DFT results

Sc3GaO (Cmcm), (110) surface, 12.7 Å film by r2SCAN => electronic density of states near the Fermi level (within about 0.2 eV) 0.755 states/eV per atom
AuSnAs(100) surface (No. 5), 10.0 Å film by MACE-MPA-0 (machine-learned potential) => E_surf 0.33 J m⁻²
KNaZnSe2(001) surface (No. 15), 5.4 Å film by HSE12s => computed direct gap Eg,dir 2.872 eV
Gd3SnO (No. 21) by PBEsol => a-axis length 6.749 Å, b 6.750 Å, lattice parameter c 4.737 Å
Y3IrPd2Al3 (No. 157), Pt-on-Pd substitution, 1 in 6 by HSE06 (remark: doubtful: it includes the strain energy of another functional's geometry) => ΔE_sub -0.80 eV
CaLa4Y (No. 123) by PBEsol => K0 27 GPa
Tl2CdGeS4(100) surface (No. 121), 11.5 Å film by LAK => ionization energy 6.32 eV
aluminum monosulfide (No. 58) by r2SCAN => cell volume per atom 23.1 Å3/atom
VAlO3(100) surface (No. 11), 9.8 Å film by PBEsol+DMFT (remark: not the ground state) => largest paramagnetic-state d-shell local moment at long times 1.965 Bohr magnetons, largest instantaneous d-shell moment m_inst 2.197 Bohr magnetons
Cu2ZnI4 (I-42m), (101) surface, 21.3 Å film by r2SCAN+D3(BJ)-ATM => conduction band minimum below the vacuum level 3.03 eV
LiGaSi2O6 clinopyroxene (No. 15), Bi-on-Si substitution, 1 in 8 by AM05 (remark: doubtful: it includes the strain energy of another functional's geometry) => ΔE_sub 7.42 eV
ordered Hf0.25Ti0.75Si (No. 26), neutral Si-site vacancy (next to 2 Hf, 2 Si and 5 Ti), 32-atom cell by HSE12s => electronic density of states near the Fermi level (within about 0.4 eV) 0.413 states/eV per atom
BeCu2GeTe4 (I-4) by HSE06 => computed widest DOS gap near the Fermi level EF 0.794 eV, computed occupied-unoccupied gap 0.794 eV
V5Rh4Pd (No. 123) by LDA => electronic density of states near the Fermi level (within about 0.4 eV) 1.086 states/eV per atom
InAl3P2Sb2 (No. 35), S-on-Sb substitution, 12.5% S by TASK => computed widest DOS gap near the Fermi level EF 0.541 eV, computed occupied-unoccupied gap 0.000 eV
In4AlAs3Sb2 (Cm), (010) surface, 6.5 Å film by r2SCAN => avg. NN distance rNN 2.609 Å, distance between the top and bottom atomic planes of the slab 5.240 Å, minimum distance between any two atoms 2.424 Å
Mn4CoAl5(110) surface (No. 123), 5.8 Å film by HSE06 => computed bandgap 0.00 eV
Ag3BiSe4 (No. 31), neutral Se-site vacancy (site 1 of 3), 32-atom cell, from the pure elements by PET-OMAD-S (machine-learned potential) (remark: doubtful: the cells may differ in a second way, such as a distortion that only some of them made, so their differences needn't come from the stated change) => defect formation energy 0.23 eV
Ta2RuSi2 (No. 12), Zr-on-Ta substitution (10-fold site), 1 in 12 by HSE06 => electronic density of states near the Fermi level (within about 0.4 eV) 0.348 states/eV per atom
Sc4SiSe3 (No. 139), neutral Se-site vacancy (site 2 of 2), 32-atom cell, from the pure elements by MS-PBEl (remark: doubtful: it includes the strain energy of another functional's geometry) => defect formation energy 3.79 eV
GaAl5PAs5 (No. 146), neutral As-site vacancy (site 1 of 3), 24-atom cell by PBEsol (remark: doubtful) => total magnetic moment per cell 0.317 Bohr magnetons, maximum atom-resolved spin moment 0.019 Bohr magnetons
ordered W0.5Mo0.5Te2, two-dimensional crystal by LDA => ionization energy 5.12 eV
CaIn2Ga2 (No. 139), neutral In-site vacancy, 25-atom cell, from the pure elements by PBEsol => defect formation energy 0.25 eV
TiMoSi4 (No. 12) by HSE06 => electronic density of states near the Fermi level (within about 0.4 eV) 0.345 states/eV per atom
Sr2NiCuSb2 (No. 187), neutral Ni-site vacancy, 24-atom cell by r2SCAN (remark: doubtful) => electronic density of states near the Fermi level (within about 0.4 eV) 0.429 states/eV per atom
UNi2Al3 (No. 65), neutral Al-site vacancy (site 1 of 2), 36-atom cell, from the pure elements by PBEsol => defect formation energy 2.12 eV
monoclinic ZrO2 (P21/c), Sb substituting for Zr, 1 in 16 by HSE06 => computed widest DOS gap near the Fermi level EF 2.400 eV, computed occupied-unoccupied gap 1.218 eV, total magnetic moment per cell 1 Bohr magnetons, maximum atom-resolved spin moment 0.200 Bohr magnetons [experiment: undoped ZrO2 (P21/c): band gap = 5.5 eV]
YCuSe2 (No. 10) by r2SCAN => θD from elastic constants 268.1 K
Ni6In2C (No. 225) by LDA (remark: doubtful: it includes the strain energy of another functional's geometry) => formation enthalpy -0.18 eV/atom
MnFe3Co2Si2 (No. 115) by PBEsol+DMFT => largest paramagnetic-state d-shell local moment at long times 3.017 Bohr magnetons, largest instantaneous d-shell moment m_inst 3.284 Bohr magnetons
alumina(010) surface (No. 15), 5.7 Å film by HSEsol => computed direct gap Eg,dir 5.055 eV [experiment: bulk Al2O3 (α (sapphire), R-3c): band gap = 8.8 eV]
FeMoCo16 (No. 12) by HSE06 => net magnetization 1.83 μ_B/atom